DFT results

PBE predicts that a (110) slab of Al1 Co2 Pt1 [Pmmm, no. 47] (slab thickness = 6.4 Å) has a computed Eg of 0.0 eV.
LDA predicts that a sheet of NbS2 [R-3m] (2 layers) has an electron work function of 5.6 eV.
PBEsol gives N1 Nb1 O1 [C2/m, no. 12] (remark: doubtful) a harmonic average of the effective mass of holes over crystal directions of 1.757 m0.
RPBE gives barium substituting for potassium (Ba_K) in cubic KTaO3 (14.3% Ba-doped) a computed largest energy gap near the Fermi level of 2.356 eV and a computed energy separation between the highest filled and lowest empty states of 0.000 eV. Measurements on KTaO3 (Pm-3m) find a band gap of 3.6 eV (n-type).
rSCAN gives a nanosheet of hexagonal graphite (C) (2L) (remark: doubtful) an electron work function of 4.4 eV. When C (graphene monolayer, P63/mmc) is measured, the work function is 4.4 eV (monolayer, UPS).
PBE predicts that ordered ZnTe0.5Se0.5 [P-4m2, no. 115] has a Γ-point frequency of the computational cell's topmost phonon branch of 187.7 1/cm.
HSE03 gives chlorine substituting for oxygen (Cl_O) (next to 3 W) in ordered W0.5Mo0.5O2 [P-6m2, no. 187] (25% Cl-doped) a computed largest energy gap near the Fermi level of 0.254 eV and a computed energy separation between the highest filled and lowest empty states of 0.000 eV.
HSEsol predicts that Al1 Ga1 N4 Sc1 Y1 [Pm, no. 6] has a computed Eg of 2.9 eV.
PBE predicts that a (11-20) slab of Bi (~9 Å thick, outermost Bi replaced by Ge) has a DOS within ~0.2 eV of EF of 0.387 states/eV per atom.
PBE+D3(BJ) gives Bi2 Se1 Te2 [R-3m, no. 166] a volume per atom of 32 Å^3/atom.
PBEsol predicts that a (100) slab of Ir1 Pt1 Si2 [Pmn21, no. 31] (slab thickness = 7.1 Å) has a DOS within ~0.4 eV of EF of 0.458 states/eV per atom.
r²SCAN gives Co1 Hf1 Ni1 Si2 [C2/m, no. 12] a volume per atom of 13 Å^3/atom.
SevenNet-l3i5 (machine-learned potential) predicts that Hf1 O8 Ti1 V2 [Pm, no. 6] has a shear modulus (VRH average) of 22.82 GPa, an isotropic Young's modulus in the Voigt–Reuss–Hill (VRH) scheme of 63.58 GPa, a Γ-point frequency of the computational cell's topmost phonon branch of 887.5 1/cm and a formation energy referenced to the P21/m phases of TiVO4 and HfVO4 of 5.985 meV atom⁻¹.
r²SCAN predicts that lead substituting for scandium (Pb_Sc) in zinc-blende ScN [F-43m, no. 216] (sublattice concentration 1/16) has a net spin magnetization integrated over the cell of 1 μ_B and a highest spin moment of any atom of 0.158 μ_B.
PBE predicts that Mo3 Ti2 [C2/m, no. 12] has a DOS within ~0.2 eV of EF of 1.022 states/eV per atom.
HSEsol gives Al1 Ga2 N3 [P3m1, no. 156] a computed Eg of 3.6 eV. Experimentally, Al1 Ga2 N3 (alloy, P63mc) has a band gap of 4.09 eV (film, photoluminescence peak).